{"formula": "SnPd2La2As", "sg": "P-6m2", "xc": "LAK", "D(E) averaged from about 0.2 eV below to about 0.2 eV above EF [states/eV per atom]": 0.470}
{"formula": "HfRu2Ge2", "sg": "I4/mmm", "xc": "HSE12s", "V/N [A^3/atom]": 16.2}
{"formula": "HgRb2O2", "sg": "I4/mmm", "case": "-3% biaxial strain in the (110) plane", "xc": "DFT (LDA)", "computed bandgap [eV]": 2.07}
{"formula": "Hf3NbC2N2", "sg": "P4/mmm", "xc": "DFT-HSE06", "ΔEf [eV per atom]": -1.34}
{"formula": "RuNi2Si3", "sg": "P4/mmm", "case": "on the lattice of RuNi2Ga3", "xc": "DFT-r2SCAN", "mean nearest-neighbor separation [angstrom]": 2.519, "average distance from the Si site to its 14 nearest neighbors [angstrom]": 2.704}
{"formula": "Sc3GaN3As", "sg": "P3m1", "xc": "HSE12s", "remark": "doubtful: the gap is so narrow that the bands may be inverted", "effective mass of electrons [m_e]": 0.26}
{"formula": "Al4InSb3As2", "sg": "R3m", "xc": "DFT-r2SCAN", "ΔEf [eV per atom]": -0.34}
{"formula": "VTaMgO2F8", "sg": "Cm", "xc": "GW (G₀W₀@r²SCAN)", "computed bandgap [eV]": 6.46}
{"formula": "Hf2ZnC", "sg": "P63/mmc", "xc": "DFT-HSE06", "D(E) averaged from about 0.2 eV below to about 0.2 eV above EF [states/eV per atom]": 0.379}
{"formula": "Ba3HfZrTiO9", "sg": "P3m1", "case": "+1% biaxial strain in the (0001) plane", "xc": "PET-OMat-S+D3(BJ) (machine-learned potential)", "frequency of the lowest Γ-point optical mode (negative values denote imaginary frequencies) [1/cm]": 88.81}
{"formula": "Zr2InN3", "sg": "C2/m", "xc": "DFT-r2SCAN", "cell length a [angstrom]": 5.634, "b [angstrom]": 3.257, "lattice constant c [angstrom]": 8.062, "density [g/cm³]": 7.617, "mean nearest-neighbor separation [angstrom]": 2.294, "average distance between In and its 6 nearest neighbours [angstrom]": 2.329}
{"formula": "Ca4Mg4SnGe3", "sg": "I4mm", "xc": "DFT-r2SCAN", "ΔEf [eV per atom]": -0.62}
{"formula": "KHfO3", "sg": "C2/m", "xc": "DFT-r2SCAN", "frequency of the lowest Γ-point optical mode (negative values denote imaginary frequencies) [1/cm]": 95.64, "mean clamped-ion dielectric constant": 3.502, "mean long-wavelength refractive index": 1.871}
{"formula": "smithsonite (ZnCO3)", "sg": "R-3c", "case": "at 1.5 GPa", "xc": "PET-MAD-S 1.6 (machine-learned potential)", "V/N [A^3/atom]": 9.2, "experiment": "ZnCO3 (R-3c) at ambient pressure: volume 9.39 Å³/atom (diffraction)"}
{"formula": "PbGe2SeTe2", "sg": "P3m1", "xc": "r²SCAN+rVV10", "frequency of the lowest Γ-point optical mode (negative values denote imaginary frequencies) [1/cm]": 42.18}
{"formula": "In3VSe4", "sg": "I-43m", "xc": "TM", "computed bandgap [eV]": 1.10}
{"formula": "Ca3Lu4O9", "sg": "R32", "xc": "MACE-MPA-0+D3(BJ) (machine-learned potential)", "elastic stiffness coefficient c44 [GPa]": 45.51, "VRH Poisson's ratio": 0.301, "vL (polycrystal) [km/s]": 5.363, "polycrystalline transverse sound velocity [km/s]": 2.863, "θD from the mean sound velocity [K]": 393.0}
{"formula": "Nb3CON", "sg": "Imm2", "xc": "DFT-PBEsol", "bulk elastic modulus [GPa]": 282}
{"formula": "Ga2Ag2SrBa", "sg": "P-3m1", "xc": "DFT (LDA)", "ΔEf [eV per atom]": -0.37}
{"formula": "Cu2LaP2", "sg": "I4/mmm", "xc": "PET-OMat-S (machine-learned potential)", "bulk elastic modulus [GPa]": 95}
{"formula": "In4Ga3P7", "sg": "R3m", "xc": "DFT-PBEsol", "computed smallest valence-to-conduction band gap at the same k-point [eV]": 0.640}
{"formula": "ThTeF2", "sg": "Pmmn", "case": "-0.8% uniaxial strain along [001]", "xc": "DFT-r2SCAN", "remark": "without LO-TO splitting", "ω_max(Γ) [1/cm]": 386}
{"formula": "GaAl2P2As", "sg": "I-4m2", "xc": "DFT-PBEsol", "static k value": 11.6}
{"formula": "PtAg5", "sg": "Pmmm", "xc": "PET-OMat-S (machine-learned potential)", "V/N [A^3/atom]": 17.3}